First-principles data

According to HSEsol, gamma'-Bi2MoO6 has a cell length a of 17.122 Å, a cell length b of 22.329 Å, a lattice parameter c of 5.562 Å and a β of 90.63 °. At the DFT (LDA) level, cubic Laves phase GdFe2 shows a cell length a of 7.006 Å. In experiments on it, a = 7.394 Å (MgCu2 type). At the RPBE level, Cr23C6 (chromium carbide) (Fm-3m) shows a cell length a of 10.608 Å. Experiment gives Cr23C6 (Fm-3m) a = 10.638 Å (cubic). At the DFT (PBE) level, Cr2O3 (R-3c) shows a cell length a of 4.939 Å and a lattice parameter c of 13.817 Å. When Cr2O3 (R-3c) is measured, a = 4.96, c = 13.584 Å. According to rev-vdW-DF2, zinc-blende MgS has a cell length a of 5.674 Å. When MgS (F-43m) is measured, a = 5.62 Å (zincblende). At the BLYP level, hcp Co (P63/mmc) shows a cell length a of 2.532 Å and a lattice parameter c of 4.089 Å. As measured, Co (P63/mmc) has a = 2.51, c = 4.068 Å (hcp, 298 K). According to AM05, In4Se3 (indium selenide) (Pnnm) has a cell length a of 12.294 Å, a cell length b of 15.166 Å and a lattice parameter c of 4.126 Å. Experiment gives it a = 15.297, b = 12.308, c = 4.081 Å (orthorhombic layered, X-ray diffraction, on the paper's own axes). According to RPBE, rhodochrosite (MnCO3) (R-3c) has a cell length a of 4.861 Å and a lattice parameter c of 16.245 Å. As measured, it has a = 4.777, c = 15.664 Å (calcite type (rhodochrosite), 299 K, X-ray diffraction). According to vdW-DF2, MoPt (Pmma) has a cell length a of 4.616 Å, a cell length b of 2.830 Å and a lattice parameter c of 5.107 Å. Experiment gives it a = 4.475, b = 2.729, c = 4.914 Å (on the paper's own axes). According to LAK, orthorhombic BeSiN2 (Pna21) has a cell length a of 4.981 Å, a cell length b of 5.758 Å and a lattice parameter c of 4.685 Å. As measured, it has a = 4.977, b = 5.747, c = 4.674 Å (diffraction, on the paper's own axes). At the DFT (LDA) level, zero-dimensional perovskite Cs4PbBr6 (R-3c) shows a cell length a of 13.218 Å and a lattice parameter c of 16.797 Å. As measured, it has a = 13.695, c = 17.303 Å (single crystal, single-crystal X-ray diffraction). According to PBE0, CuSe3Br (Pmna) has a cell length a of 14.351 Å, a cell length b of 4.920 Å and a lattice parameter c of 7.603 Å. In experiments on it, a = 14.363, b = 4.488, c = 7.696 Å (diffraction, on the paper's own axes). According to HSEsol, CrP4 (C2/c) has a cell length a of 5.136 Å, a cell length b of 10.774 Å, a lattice parameter c of 5.886 Å and a β of 111.30 °. Experiment gives it a = 5.192, b = 10.761, c = 5.77 Å (powder X-ray diffraction, on the paper's own axes). At the DFT (r2SCAN) level, Ba6Al4(B6O13)(B6O14)(BO3)2 (P-1) shows a cell length a of 7.025 Å, a cell length b of 13.926 Å, a lattice parameter c of 14.756 Å, an α of 86.63 °, a β of 89.01 ° and a lattice angle γ of 83.52 °. At the DFT (PBEsol) level, NiSO4 (Cmcm) shows a cell length a of 5.146 Å, a cell length b of 7.837 Å and a lattice parameter c of 6.254 Å. When it is measured, a = 5.155, b = 7.842, c = 6.338 Å (diffraction, on the paper's own axes). At the PBE+D3 level, baghdadite (Ca3ZrSi2O9) shows a cell length a of 7.377 Å, a cell length b of 10.202 Å, a lattice parameter c of 10.423 Å and a β of 91.09 °. According to r2SCAN+D3, tetragonal KBH4 has a cell length a of 4.627 Å and a lattice parameter c of 6.489 Å. When it is measured, a = 4.684, c = 6.571 Å (diffraction). According to optB88-vdW, CeCu2Si2 (cerium copper silicide) (I4/mmm) has a cell length a of 4.104 Å and a lattice parameter c of 9.831 Å. Experimentally, it has a = 4.092, c = 9.91 Å (198 K, diffraction). At the r2SCAN+D3 level, V5Ge3 (vanadium germanide) (I4/mcm) shows a cell length a of 9.514 Å and a lattice parameter c of 4.785 Å. Experiment gives V5Ge3 (I4/mcm) a = 9.566, c = 4.841 Å (polycrystal, powder X-ray diffraction). At the rev-vdW-DF2 level, D022 VAl3 (I4/mmm) shows a cell length a of 3.754 Å and a lattice parameter c of 8.288 Å. In experiments on VAl3 (I4/mmm), a = 3.777, c = 8.324 Å (powder X-ray diffraction). According to HSE06+D3, C40 NbSi2 (P6222) has a cell length a of 4.703 Å and a lattice parameter c of 6.489 Å. As measured, it has a = 4.795, c = 6.589 Å (CrSi2 type). At the DFT (PBE) level, DyAs (dysprosium arsenide) (Fm-3m) shows a cell length a of 5.816 Å. In experiments on it, a = 5.794 Å (NaCl type). At the r2SCAN+D3 level, gamma-TiAl (P4/mmm) shows a cell length a of 2.794 Å and a lattice parameter c of 4.036 Å. As measured, TiAl (tetragonal P4/mmm) has a = 2.826, c = 4.074 Å (phase in multiphase Dy-doped Ti-Al alloy, XRD Rietveld refinement). At the rev-vdW-DF2 level, PbCrO4 (P21/c) shows a cell length a of 6.825 Å, a cell length b of 7.463 Å, a lattice parameter c of 8.751 Å and a β of 127.22 °. Experimentally, it has b = 7.41, c = 6.779 Å (monazite-type monoclinic, 300 K, P21/n setting, powder XRD, on the paper's own axes). At the revTPSS level, C54 TiSi2 shows a cell length a of 4.755 Å, a cell length b of 8.151 Å and a lattice parameter c of 8.524 Å. Experimentally, it has a = 4.8, b = 8.268, c = 8.552 Å (diffraction, on the paper's own axes). At the vdW-DF3-opt2 level, L21 Co2MnGe shows a cell length a of 5.689 Å. Experiment gives Co2MnGe (Fm-3m) a = 5.743 Å (L2_1 Heusler, bulk). At the revPBE level, β-SrCN2 shows a cell length a of 4.057 Å and a lattice parameter c of 15.221 Å. In the lab, SrCN2 (R-3m) shows a = 3.973, c = 15.028 Å (293 K, diffraction). At the vdW-DF3-opt2 level, hexagonal ReB2 (P63/mmc) shows a cell length a of 2.902 Å and a lattice parameter c of 7.489 Å. As measured, it has a = 2.899, c = 7.493 Å (synchrotron powder XRD). At the PBE+U level, potassium blue bronze (K3Mo10O30) shows a cell length a of 19.201 Å, a cell length b of 7.605 Å, a lattice parameter c of 10.322 Å and a β of 120.42 °. According to r2SCAN0, rock-salt MnO has a cell length a of 4.414 Å. In experiments on it, a = 4.43 Å (NaCl type, 298 K, neutron diffraction). At the HSEsol level, CsGdCdSe3 (Cmcm) shows a cell length a of 4.268 Å, a cell length b of 15.836 Å and a lattice parameter c of 11.113 Å. Experimentally, it has a = 4.278, b = 15.832, c = 11.155 Å (153 K, diffraction, on the paper's own axes). According to BLYP, rhombohedral Sb2Te3 (R-3m) (remark: it relaxed far from the starting structure) has a cell length a of 4.456 Å and a lattice parameter c of 49.912 Å. Measurements on it find a = 4.252 Å (trigonal).